compound & symmetry & system & method & remark & result & lab value \\
\hline
NbSiC$_{2}$ & P6$_{3}$mc & - & DFT (r2SCAN) & - & volume 12.3 Å³/atom & - \\
YGaS3 & R3c & at 0.5 GPa & BLYP & - & volume 25.9 Å³/atom & - \\
NbO$_{4}$ & P4/mcc & - & DFT (PBE) & - & density 4.819 g/cm³; mean distance to the nearest neighbour 1.624 Å; lattice constant a 4.464 Å; lattice constant c 5.427 Å; mean distance from the O site to its 5 nearest neighbours 2.114 Å & - \\
Mg6BSi2 & P-62m & - & DFT (r2SCAN) & - & density of states at the Fermi level 0.167 states/eV per atom & - \\
α-GeTe & - & - & DFT-LDA & - & elastic constant C33 61.76 GPa; elastic constant C44 44.81 GPa; Poisson's ratio (Hill average) 0.198; longitudinal speed of sound in a polycrystal 3.822 km/s; transverse speed of sound in a polycrystal 2.345 km/s; elastic Debye temperature 261.7 K & Poisson's ratio 0.27 (resonant ultrasound spectroscopy at room temperature), longitudinal speed of sound 3437 m/s, transverse speed of sound 1.8 km/s (polycrystal, resonant ultrasound spectroscopy), Debye temperature 215.3 K (rhombohedral, ceramic, 300 K, from elastic constants, derived from ultrasonic sound velocities) \\
Ti$_{2}$PbCaO$_{6}$ & P4mm & under uniaxial strain of +2.4% in the [110] direction & GLLB-SC & doubtful & mean electron effective mass 0.90 m_e & - \\
ordered Sc$_{0.5}$Al$_{0.5}$N & P4/mmm & - & vdW-DF-C09 & - & hole mass (harmonic mean over directions) 0.304 m_e & - \\
Sc2BiFeO6 & Cm & -2% biaxial strain in the (001) plane & DFT (PBE) & - & largest spin moment on one atom 4.309 μB & - \\
ordered Cd$_{0.2}$Zn$_{0.8}$Se & I$\bar{4}$m2 & - & DFT (PBEsol) & - & lattice constant a 4.040 Å; lattice constant c 28.78 Å; density 5.435 g/cm³; mean distance to the nearest neighbour 2.464 Å; shortest distance from Se to its first shell of neighbours 2.444 Å; longest distance from Se to its first shell of neighbours 2.614 Å & - \\
ordered Ge$_{0.5}$Si$_{0.5}$O$_{2}$ & Cmmm & under uniaxial strain of +2% in the [010] direction & rigid-ion Morse (force field) & - & volume 9.0 Å³/atom & - \\
InGaAlSb3 & P3m1 & - & r2SCAN+D3(BJ) & - & calculated band gap 0.26 eV & - \\
ordered Hf$_{0.25}$Zr$_{0.75}$O$_{2}$ & P$\bar{4}$m2 & biaxially strained by +0.75% in the (100) plane & DFT (PBE) & - & calculated smallest direct gap 4.104 eV & - \\
VNb$_{3}$C$_{2}$ & P3m1 & under +4.5% shear between [1$\bar{1}$00] and [11$\bar{2}$0] & DFT (PBE) & - & energy relative to the unstrained cell 10.82 meV/atom; shear stress 5.897 GPa & - \\
ZnGeO2 & P4/nmm & on the lattice of SnGeO2 & DFT-LDA & - & calculated smallest direct gap 1.988 eV & - \\
AlCuNb$_{2}$ & Pmmm & biaxially strained by -1% in the (001) plane & WC & - & density of states within about 0.2 eV of the Fermi level 0.625 states/eV per atom; mean Fermi velocity 3.920 10⁵ m/s; energy relative to the unstrained cell 2.058 meV/atom; mean in-plane stress, positive in tension -2.337 GPa & - \\
SnHfS$_{2}$Se$_{2}$ & P3m1 & under uniaxial strain of -2.25% in the [11$\bar{2}$0] direction & r2SCAN+D3(BJ) & - & volume 24.1 Å³/atom & - \\
PbGe$_{2}$SiO$_{8}$ & P3m1 & - & DFT (PBEsol) & - & mean electron effective mass 0.41 m_e & - \\
MnW$_{4}$Lu$_{9}$ & P6$_{3}$/mmc & - & DFT (PBE) & - & largest spin moment on one atom 2.620 μB & - \\
ZrSrO$_{3}$ & Cmcm & - & DFT (r2SCAN) & - & calculated smallest direct gap 4.135 eV & - \\
TiSiO$_{4}$ & P6$_{3}$mc & - & DFT (PBEsol) & - & volume 20.8 Å³/atom & - \\
MgReSbBi & I4/mmm & at 1 GPa & optB88-vdW & - & density of states within about 0.2 eV of the Fermi level 0.793 states/eV per atom & - \\
wurtzite CuBr & - & - & SevenNet-l3i5 (machine-learned potential) & - & volume 23.1 Å³/atom & volume 23.77 Å³/atom (diffraction) \\
ordered Sn$_{0.5}$Ge$_{0.5}$O$_{2}$ & I$\bar{4}$m2 & - & DFT (PBE) & - & lowest optical phonon at the zone centre (negative if imaginary) 128.7 cm⁻¹ & - \\
ordered W$_{0.75}$Mo$_{0.25}$O$_{3}$ & I4mm & biaxially strained by +0.75% in the (100) plane & DFT (PBE) & doubtful: the gap is so narrow that the bands may be inverted & hole mass (harmonic mean over directions) 1.663 m_e & - \\
ordered Nb$_{0.5}$Ta$_{0.5}$N & P$\bar{3}$m1 & fixed HfTaN$_{2}$ cell & PET-OMat-S (machine-learned potential) & without LO-TO splitting & highest zone-center phonon frequency 464 cm-1 & - \\
AlGa$_{2}$PAs$_{2}$ & I$\bar{4}$m2 & under uniaxial strain of -0.75% in the [100] direction & DFT (PBEsol) & - & energy relative to the unstrained cell 0.498 meV/atom; uniaxial stress, positive in tension -0.899 GPa & - \\
cubic InP & F$\bar{4}$3m & biaxially strained by +3% in the (001) plane & PBE+D3(BJ) & - & calculated smallest direct gap 0.235 eV & InP (F-43m): band gap 1.3 eV (p-type) \\
MoTaSe$_{3}$Te & P3m1 & uniaxial strain ∥ [1$\bar{1}$00]: -1.5%, transverse dimensions constant & rev-vdW-DF2 & - & mean distance to the nearest neighbour 2.597 Å; shortest distance from Se to its first shell of neighbours 2.554 Å; longest distance from Se to its first shell of neighbours 2.580 Å & - \\
NbTaO$_{5}$ & P2$_{1}$/m & - & DFT (PBEsol) & - & lattice constant a 3.900 Å; lattice constant b 3.832 Å; lattice constant c 12.96 Å; density 6.069 g/cm³; mean distance to the nearest neighbour 1.889 Å; β of the conventional cell 90.11 ° & - \\
ZrHf$_{6}$N$_{7}$ & C2/m & (001) biaxial strain, ε$_{∥}$ = +2.4%, ε$_{⊥}$ = 0 & DFT (r2SCAN) & - & density of states within about 0.4 eV of the Fermi level 0.319 states/eV per atom; energy relative to the unstrained cell 25.98 meV/atom; mean in-plane stress, positive in tension 14.44 GPa & - \\
ordered Ba$_{0.5}$Ca$_{0.5}$HfO$_{3}$ & P4/mmm & - & DFT (PBE) & - & formation energy -3.30 eV/atom & - \\
BaClI & F$\bar{4}$3m & - & PET-MAD-S 1.6 (machine-learned potential) & without LO-TO splitting & highest zone-center phonon frequency 109 cm-1 & - \\